crystal, symmetry, system, method, remark, result, measured
Fe2MnNa3O6, P-1, -, r2SCAN+U, -, cell volume per atom 11 Å³/atom, -
Cu4CsSb2, Cmmm, -, r2SCAN+rVV10, -, formation energy -0.1 eV/atom, -
LiSiBO4, I-4, -, r2SCAN+D4, -, total magnetic moment per atom 0.0 μB/atom, -
Be3Ba2O4Te, P63/mmc, -, PBE, -, D_calc 4.04 g/cm3; formation energy with respect to competing phases 77 meV atom⁻¹; cohesion energy 5.44 eV/atom, -
BaCuThPS2, Cmcm, -, HSE06, -, formation energy with respect to competing phases 45 meV atom⁻¹, -
Mn5B3, I4/mcm, -, PBE, -, calculated band gap Eg 0.0 eV, -
chalcopyrite AlAgTe2 (110), -, -, r2SCAN, -, semi-local DFT ionization potential (IP) 5.35 eV; semilocal electron affinity χ = E_vac − EC 3.53 eV, -
OsLi5O6, C2/m, -, r2SCAN, -, energy liberated on incorporation of O2 0.00 eV per molecule; energy liberated on incorporation of CO2 1.26 eV per molecule; first-step gravimetric O2 capacity 0.0 %; first-step gravimetric CO2 capacity 32.0 %, -
Cr2BeSe4, Fd-3m, -, r2SCAN, -, D_calc 5.31 g/cm3; formation energy with respect to competing phases 4 meV atom⁻¹; cohesion energy 3.84 eV/atom, -
Ta2NaRbO6, Fm-3m, metal: Na, r2SCAN, -, reduction limit V_red (vs. Na) 0.54 V; specific capacity for the first step of reduction by sodium 24 mAh/g, -
Ba3Zn3TeO14P2, P321, -, HSE06, -, calculated minimum direct band gap 5.12 eV; calculated band gap in the presence of spin-orbit coupling 5.05 eV; D_calc 5.09 g/cm3; formation energy with respect to competing phases -22 meV atom⁻¹, -
SnSe, Cmcm, -, HSEsol, -, calculated band gap Eg 0.3 eV, "SnSe (phase not stated): band gap = 0.9 eV (indirect, bulk)"
VBr2, R-3m, -, r2SCAN+rVV10, -, D_calc 4.63 g/cm3; formation energy with respect to competing phases -181 meV atom⁻¹; cohesion energy 3.91 eV/atom, "VBr2 (P-3m1): cohesive energy = 3.81 eV per atom (heats of formation); VBr2 (hexagonal, P-3m1): density = 4.58 g/cm³"
CsI, Amm2, -, PBE, -, cell volume per atom 237 Å³/atom, CsI (Pm-3m): volume = 47.62 Å³/atom (diffraction)
AlHg3Cl4, P-1, -, r2SCAN+D4, -, cell volume per atom 27 Å³/atom, -
GaAsO4, Imma, no spin, r2SCAN+U, -, cell volume per atom 10 Å³/atom, "GaAsO4 (P3121): volume = 13.63 Å³/atom (293 K, diffraction)"
SnMnO4, P2/c, -, r2SCAN+U, -, maximum local magnetic moment 2.60 μB; μ0M 0.00 T; ferromagnetic stabilization energy relative to the lowest competing magnetic order -2 meV per magnetic atom, -
elpasolite GaKRb2F6, Fm-3m, -, DD-r2SCANH with spin-orbit coupling, -, DD-r2SCANH minimum direct gap minus fundamental gap 0.00 eV, -
UPS, P4/nmm, -, LDA, -, calculated band gap Eg 0.0 eV, "band gap = 0 eV (a metal, no gap)"
Co3ScC, Cmcm, -, r2SCAN, -, cell volume per atom 12 Å³/atom, -
LiF·2H2O, I-42d, -, "G0W0@r2SCAN, before the exciton", -, calculated G0W0 band gap without excitonic effects 10.87 eV, -
NdNaS2 (10-14), R-3m, -, r2SCAN, 4f levels left out, IP 5.2 eV, -
RbGeBr3, P212121, -, HSE06, -, calculated minimum direct band gap 3.87 eV, -
RhKCs2Cl6, Fm-3m, -, PBE, -, total magnetic moment per atom 0.0 μB/atom, -